First-principles data

Task: estimate the HSE06+D3 result for CaBi2Te4 [R-3m].
Answer: atomic volume 32.2 Å3/atom

Task: estimate the r2SCAN result for ordered Hf₁.₅Ti₀.₅N [Amm2].
Answer: E_f -1.37 eV per atom

Task: estimate the a learned potential, harmonic, on a structure that the potential relaxed and DFT didn't result for Sb2O2Se [I4/mmm].
Answer: MLIP-predicted lowest ω_opt(Γ) (< 0 if imaginary) -106 cm-1, highest Γ-point phonon frequency without LO-TO splitting (machine-learning potential) 442 cm-1, lowest phonon frequency at cell-doubling wavevectors from a machine-learning potential (negative if imaginary) -84 cm-1, MLIP minimum phonon frequency ω_min (negative if imaginary, otherwise 0) -106 cm-1 and highest phonon frequency from a machine-learned interatomic potential 536 cm-1

Q: What does Boltzmann equation in r2SCAN give for Hf₂AlN MAX phase (remark: without scattering by electrons; metallic, and in good metals electrons carry most of the heat; the lattice part leaves out scattering by electrons, so may be too high)?
A: The Wiedemann–Franz estimate of the electron thermal conductivity in r2SCAN at 300 K is 40.00 W/m-K, the ratio of κL in the most conductive direction to that in the least conductive at 300 K (Boltzmann transport, r²SCAN) is 1.73, the 300 K lattice thermal conductivity (LTC) in the lowest-κ direction from r2SCAN Boltzmann transport calculations is 16.17 W/m-K and the r2SCAN direction-averaged lattice thermal conductivity κL at 300 K is 24.1 W/m-K.

Task: estimate the r2SCAN result for the Pa-Pt-Al compound PaPt₂Al [P6₃/mmc].
Answer: incompressibility 180 GPa

Task: estimate the r2SCAN+rVV10 result for VS2I2 [P-1].
Answer: incompressibility 20 GPa

Q: What does r2SCAN give for indium aluminum nitride (InAl₂N₃) [P6₃mc]?
A: The incompressibility is 180 GPa.

Q: What does r2SCAN with independent particles and HSE06's gap, where absorption reaches 1 per μm give for CaHg(CO₃)₂ [R3̄] (remark: by direct transitions alone, 0.87 eV above the indirect gap)?
A: The absorption onset (α = 1 μm⁻¹) is 4.65 eV.

Q: What does anisotropic Eliashberg theory in r2SCAN give for C49 titanium disilicide [Cmcm]?
A: The superconducting transition temperature from anisotropic Eliashberg theory in r2SCAN, including any correction for spin-orbit coupling is 0.0 K.

Q: What does r2SCAN give for calcium lanthanum carbide (CaLaC) [C2/m]?
A: The E_f is -0.18 eV per atom.

Q: What does r2SCAN give for the (213̄1) face of calcium iridium oxide (Ca₄IrO₆) [R3̄c]?
A: The surface energy γ is 1.24 J/m^2.

Q: What does PBEsol give for the (201) surface of YCuSb2 [P4/nmm]?
A: The workfunction is 4.28 eV.

Q: What does r2SCAN give for FeSi [Pm-3m]?
A: The G is 139 GPa and the Young modulus is 355 GPa.
When FeSi (P213) is measured, the shear modulus is 116.5 GPa (ultrasonic interferometry with synchrotron X-rays) and the Young's modulus is 310 GPa.

Task: estimate the r2SCAN result for lanthanum zirconium oxide (La₂ZrO₅) [Pnma].
Answer: atomic volume 15.7 Å3/atom

Q: What does Boltzmann equation in r2SCAN, with K's mass set to 200 give for potassium zinc sulfide (K₂ZnS₂) [Ibam] (temperature: 300, mass of: K, mass: 200.0)?
A: The share of κ_lat due to interband phonon tunnelling at 300 K (r2SCAN, Boltzmann equation, mass substitution on one element) is 6.89 %, the Γ_4ph/Γ_total of heat-carrying phonons at 300 K (r2SCAN, BTE, mass of one element changed) is 16.2 %, the phonon MFP at 50% κL accumulation at 300 K from the r2SCAN BTE with the atomic mass of one element modified is 25.0 nm, the a-axis lattice thermal conductivity κ_lat at 300 K with mass substitution on one element (r2SCAN, phonon BTE) is 1.21 W/m-K, the κL along b at 300 K (r2SCAN, phonon BTE, modified mass for one element) is 0.97 W/m-K and the r²SCAN Boltzmann transport lattice thermal conductivity κ_lat along c at 300 K with an artificial mass for one element is 1.85 W/m-K.

Q: What does PBEsol give for Pb₃GeO₅ [P2₁]?
A: The atomic volume is 16.7 Å3/atom.
In the lab, it shows a volume of 16.69 Å³/atom (diffraction).

Q: What does r2SCAN+U give for Ca2Mo3O8 [P-1]?
A: The min. optical phonon freq. is 131 cm-1.

Task: estimate the r2SCAN result for ZnAlPS [Pmn2₁].
Answer: incompressibility 82 GPa

Task: estimate the perturbation theory (r2SCAN) result for BaSiP₂ [I4̄2d] (temperature: 600, bands: hse06, carriers: holes, doping: 19).
Answer: clamped-ion permittivity ε∞ used for AMSET transport calculations 9.0

Task: estimate the Boltzmann equation in r2SCAN result for lanthanum iridium oxide (La₆IrO₁₂) [R3̄].
Answer: relative coherence contribution to the lattice thermal conductivity at 300 K (BTE, r2SCAN) 9.35 % and average frequency-normalised phonon broadening at 300 K at the r2SCAN level 2.5 %

Task: estimate the r2SCAN result for silver manganese oxide (Ag₄Mn₃O₈) [R32].
Answer: net magnetic moment μ 0.60 Bohr magnetons per atom

Q: What does r2SCAN give for hafnium chromium boride (HfCrB₄) [P6/mmm]?
A: The atomic volume is 8.9 Å3/atom.

Task: estimate the r2SCAN result for LaTiOSe₂ [C2/m].
Answer: atomic volume 19.8 Å3/atom

Task: estimate the Boltzmann equation in r2SCAN result for 1:2 ordered perovskite barium magnesium tantalum oxide.
Answer: relative coherence contribution to the lattice thermal conductivity at 300 K (BTE, r2SCAN) 7.00 %, ratio of κL in the most conductive direction to that in the least conductive at 300 K (Boltzmann transport, r²SCAN) 1.15, 300 K lattice thermal conductivity (LTC) in the lowest-κ direction from r2SCAN Boltzmann transport calculations 5.55 W/m-K, average frequency-normalised phonon linewidth at 300 K (Boltzmann transport, r2SCAN) 1.60 % and r2SCAN direction-averaged lattice thermal conductivity κL at 300 K 6.12 W/m-K